Computed values

| compound | space group | system | theory | remark | result | experiment |
|---|---|---|---|---|---|---|
| Mo6GaSi | Pm-3 | - | HSE03 | - | mean density of states in a window of roughly ±0.2 eV centred on E_F 0.389 states/eV per atom | - |
| MnPt₅ | #65 | - | vdW-DF-C09 | - | mean density of states in a window of roughly ±0.2 eV centred on E_F 1.075 states/eV per atom; electron spin polarization in an energy window around E_F 20.89 %; maximum atom-resolved spin moment 3.689 μ_B | - |
| chromium(II) selenide (CrSe) | #194 | - | PBEsol | not the ground state | mean density of states in a window of roughly ±0.2 eV centred on E_F 0.776 states/eV per atom; avg. Fermi velocity v_F 3.457 10⁵ m/s; electron spin polarization in an energy window around E_F 40.86 %; maximum atom-resolved spin moment 3.123 μ_B | ordered moment = 2.9 μB (powder, for Cr, in the basal plane, neutron diffraction) |
| infinite-layer SrCuO₂ | #123 | [110] axis strained uniaxially by +3.6% | HISS | - | mean density of states in a window of roughly ±0.2 eV centred on E_F 0.139 states/eV per atom | - |
| TiPtS₃Te | #156 | - | r2SCAN+rVV10 | - | mean density of states in a window of roughly ±0.2 eV centred on E_F 0.230 states/eV per atom | - |
| YAl | #221 | - | vdW-DF-C09 | - | mean density of states in a window of roughly ±0.2 eV centred on E_F 0.341 states/eV per atom; avg. Fermi velocity v_F 5.487 10⁵ m/s | - |
| RhIn2 | P4/mmm | - | PBEsol | - | mean density of states in a window of roughly ±0.2 eV centred on E_F 0.486 states/eV per atom; avg. Fermi velocity v_F 7.191 10⁵ m/s; arithmetic mean of the Voigt and Reuss shear moduli 48.16 GPa; aggregate Young's modulus Y (VRH) 126.1 GPa; C11 192.7 GPa; C12 38.69 GPa | - |
| HfZrC₂ | #123 | - | LDA | - | mean density of states in a window of roughly ±0.2 eV centred on E_F 0.141 states/eV per atom | - |
| BaRhZn2 | R3m | - | HSE06 | - | mean density of states in a window of roughly ±0.2 eV centred on E_F 0.442 states/eV per atom; avg. Fermi velocity v_F 4.489 10⁵ m/s | - |
| AuGeAs2 | C2/m | at 20 GPa | BLYP | - | mean density of states in a window of roughly ±0.2 eV centred on E_F 0.336 states/eV per atom | - |
| omega-titanium | - | [1-100] axis strained uniaxially by -1.2% | SG4 | doubtful: the average over energy may be far from the value at the Fermi level itself, and can even change the other way | mean density of states in a window of roughly ±0.2 eV centred on E_F 0.972 states/eV per atom | - |
| TaVTi₄Ga₂ | #139 | -2% (001) biaxial strain | v2-sregTM | - | mean density of states in a window of roughly ±0.2 eV centred on E_F 1.133 states/eV per atom; electron spin polarization in an energy window around E_F -4.63 %; maximum atom-resolved spin moment 1.223 μ_B | - |
| Pt4TeS3 | Pm | - | optB86b-vdW | - | mean density of states in a window of roughly ±0.2 eV centred on E_F 0.466 states/eV per atom | - |
| FeRh₂In | #123 | under an applied pressure of 9 GPa | SCAN | - | mean density of states in a window of roughly ±0.2 eV centred on E_F 0.570 states/eV per atom; avg. Fermi velocity v_F 3.361 10⁵ m/s; electron spin polarization in an energy window around E_F -44.46 %; maximum atom-resolved spin moment 3.359 μ_B | - |
| Ta₃MoAsP₃ | #38 | - | r2SCAN | - | mean density of states in a window of roughly ±0.2 eV centred on E_F 0.364 states/eV per atom | - |
| NbTiC₂ | #123 | lattice parameters set to ZrTiC₂ values | HSE06 | - | mean density of states in a window of roughly ±0.2 eV centred on E_F 0.273 states/eV per atom; avg. Fermi velocity v_F 7.548 10⁵ m/s | - |
| Fe2Co | Cmmm | - | PBEsol+SOC | - | mean density of states in a window of roughly ±0.2 eV centred on E_F 0.473 states/eV per atom; maximum atom-resolved spin moment 2.640 μ_B; magnitude of the largest atomic orbital magnetic moment 0.071 μ_B | - |
| HfTiTe4 | P2/m | at 1.5 GPa | rVV10 | - | mean density of states in a window of roughly ±0.2 eV centred on E_F 0.401 states/eV per atom | - |
| HfGe2 | Cmcm | - | HSE06 | - | mean density of states in a window of roughly ±0.2 eV centred on E_F 0.256 states/eV per atom | - |
| L12 ScIr₃ | #221 | - | HSE06 | - | mean density of states in a window of roughly ±0.2 eV centred on E_F 0.790 states/eV per atom; avg. Fermi velocity v_F 4.580 10⁵ m/s | - |
| La₂RhZnC | #123 | - | PBEsol | - | mean density of states in a window of roughly ±0.2 eV centred on E_F 0.663 states/eV per atom; arithmetic mean of the Voigt and Reuss shear moduli 37.58 GPa; aggregate Young's modulus Y (VRH) 99.50 GPa; C11 161.3 GPa; C12 37.31 GPa; C13 45.32 GPa | - |
| Ti₄Al₃ | #191 | - | TM | - | mean density of states in a window of roughly ±0.2 eV centred on E_F 0.562 states/eV per atom | - |
| NiAs-type scandium monotelluride | - | [1-100] axis strained uniaxially by +1% | HSE06 | - | mean density of states in a window of roughly ±0.2 eV centred on E_F 0.514 states/eV per atom; E_strain 0.484 meV/atom; uniaxial stress (tension positive) 0.709 GPa | - |
| Ti₂Pb | #194 | - | vdW-DF3-opt2 | doubtful: the average over energy may be far from the value at the Fermi level itself, and can even change the other way | mean density of states in a window of roughly ±0.2 eV centred on E_F 0.798 states/eV per atom | - |
| Ti₃Rh₂NiGaAl₂ | #38 | - | BLYP | - | mean density of states in a window of roughly ±0.2 eV centred on E_F 0.461 states/eV per atom | - |
| NiSnSb | #216 | - | sX-LDA | - | mean density of states in a window of roughly ±0.2 eV centred on E_F 0.517 states/eV per atom; avg. Fermi velocity v_F 8.546 10⁵ m/s | - |
| MgLu₃N | #221 | - | HSE06 | - | mean density of states in a window of roughly ±0.2 eV centred on E_F 0.549 states/eV per atom | - |
| YAuZnAl₂ | #107 | - | HSE12s | - | mean density of states in a window of roughly ±0.2 eV centred on E_F 0.332 states/eV per atom | - |
| TiWInC | #187 | - | r2SCAN+SOC | - | mean density of states in a window of roughly ±0.2 eV centred on E_F 0.468 states/eV per atom | - |
| Ti₄RuAlC₂ | #187 | lattice parameters set to Zr₄RuAlC₂ values | r2SCAN+SOC | - | mean density of states in a window of roughly ±0.2 eV centred on E_F 0.687 states/eV per atom | - |
| Ti₃Mo₃Ge₂Si | #189 | [0001] axis strained uniaxially by -2% | LAK | - | mean density of states in a window of roughly ±0.2 eV centred on E_F 0.686 states/eV per atom; E_strain 4.325 meV/atom; uniaxial stress (tension positive) -4.305 GPa | - |
| Ti2AuNiAl2 | P-6m2 | - | HISS | - | mean density of states in a window of roughly ±0.2 eV centred on E_F 0.532 states/eV per atom | - |